DFT results

* aluminum nitride, -1% biaxial strain parallel to (0001): MACE-MPA-0 (machine-learned potential) (remark: without LO-TO splitting) highest zone-center phonon frequency 732 cm-1; vs experiment: AlN (F-43m): highest zone-centre phonon 646 cm⁻¹ (film, infrared spectroscopic ellipsometry)
* AlRhLi$_2$ (F$\bar{4}$3m): PW91 volume 14 Å³/atom; vs experiment: volume 13.57 Å³/atom (diffraction)